Calculated properties

Ni3PtCo (R3m)
functional: DFT (PBEsol)
volume: 11.6 Å³/atom

Ca4Al3GaAs4O4 (Cm)
functional: MACE-MPA-0+D3(BJ) (machine-learned potential)
volume: 18.3 Å³/atom

Sn6PtSr2 (P-3m1)
functional: PET-MAD-S 1.6 (machine-learned potential)
volume: 27.2 Å³/atom

MgZn3STe3 (Pm)
functional: hybrid DFT (HSE06)
volume: 27.5 Å³/atom

InPdBa (P2_13)
functional: DFT (r2SCAN)
volume: 31.4 Å³/atom

Ga2Ni2Ca (Fmmm)
functional: MACE-MPA-0 (machine-learned potential)
volume: 17.1 Å³/atom

Al3Zn3Hf (R-3m)
functional: DFT (r2SCAN)
volume: 17.9 Å³/atom

ordered BaSbAs0.5P1.5 (P1)
functional: DFT (PBEsol)
volume: 27.0 Å³/atom

AgCuSiSe3 (P1)
functional: PET-OMat-S (machine-learned potential)
volume: 23.3 Å³/atom

ordered In0.6Ga0.4As0.8Sb0.2 (Cm)
functional: DFT (PBEsol)
volume: 27.0 Å³/atom

CsRb2Ag3Bi2 (R-3m)
functional: hybrid DFT (HSE06)
volume: 37.3 Å³/atom

InAlBa3O6 (Cmcm)
functional: DFT (r2SCAN)
volume: 16.0 Å³/atom

Y2TeSe2 (C2/m)
functional: PET-MAD-S 1.6 (machine-learned potential)
volume: 31.0 Å³/atom

Sr3Lu2O5Te (P4/mmm)
functional: hybrid DFT (HSE06)
volume: 19.1 Å³/atom

ordered Bi2Se0.25S1.25Te1.5 (Pm)
functional: rev-vdW-DF2
volume: 30.4 Å³/atom

NaTmS2 (R-3m)
functional: MACE-MPA-0 (machine-learned potential)
volume: 22.5 Å³/atom
lab value: volume = 21.88 Å³/atom (293 K, diffraction)